Within vdW-DF2, scheelite-type MoSrO$_4$ (at a pressure of 12 GPa) is found to have a m$_e$* of 2.82 m0.

Within GFN1-xTB (tight binding), SiSn [I$\bar{4}$] (-1.6% (001) biaxial strain) is found to have a volume of 26 A^3/atom.

Within MGGAC, CrCa$_2$O$_3$Br [P4/nmm] (remark: not the ground state) is found to have a m$_e$* of 2.18 m0.

Co$_4$WTa$_5$ [P4/mmm] was studied in EAM (force field) (remark: without LO-TO splitting), where its highest optical phonon frequency at Γ equals 224 cm^-1.

Within SevenNet-0 (machine-learned potential), Ag$_2$MgTeSe$_4$ [Imma] (+1% (010) biaxial strain) is found to have a volume of 23 A^3/atom.

orthorhombic SiSe$_2$ (+1.5% (001) biaxial strain) was studied in MACE-MPA-0+D3(BJ) (machine-learned potential) (remark: without LO-TO splitting), where its highest optical phonon frequency at Γ equals 453 cm^-1. In experiments on unstrained SiSe2 (bulk chain structure of edge-sharing tetrahedra, Ibam), the highest zone-centre phonon is 515 cm⁻¹ (Raman).

Within HLE16, C$_{26}$H$_{16}$Se$_2$ [P2/c] (remark: doubtful) is found to have a hole effective mass (harmonic mean over directions) of 5.867 m0.

Within r2SCAN+D3(BJ), MoW$_2$S$_4$Te$_2$ [Cm] (ε_[010] = +1%, uniaxial) is found to have a maximum distance from Te to its first-shell neighbors of 2.714 Å and a strain averaged over the two transverse directions of -0.195 %.

Within r²SCAN, In$_2$CdSc [P4/mmm] is found to have a formation energy of -0.4 eV atom⁻¹.

PtNiSi$_2$ [Pmc2$_1$] was studied in PBEsol, where its Debye temperature Θ$_D$ from the average sound velocity equals 430.5 K.

AlLiCu$_4$ [C2/m] was studied in r²SCAN, where its near-Fermi-level density of states (DOS, window half-width ≈ 0.2 eV) equals 0.285 states/eV per atom, its Hill-averaged shear modulus G$_H$ equals 45.09 GPa, its VRH-averaged elastic modulus E equals 119.7 GPa, its Hill-averaged Poisson ratio equals 0.327, its polycrystalline longitudinal sound velocity equals 5.148 km s⁻¹ and its speed of sound (shear waves, polycrystal) equals 2.610 km s⁻¹.

Within r²SCAN, stannite-type SnHgCu$_2$S$_4$ is found to have a theoretical E$_g$ of 0.0 eV. As measured, it has a band gap of 0.9 eV (powder, diffuse reflectance).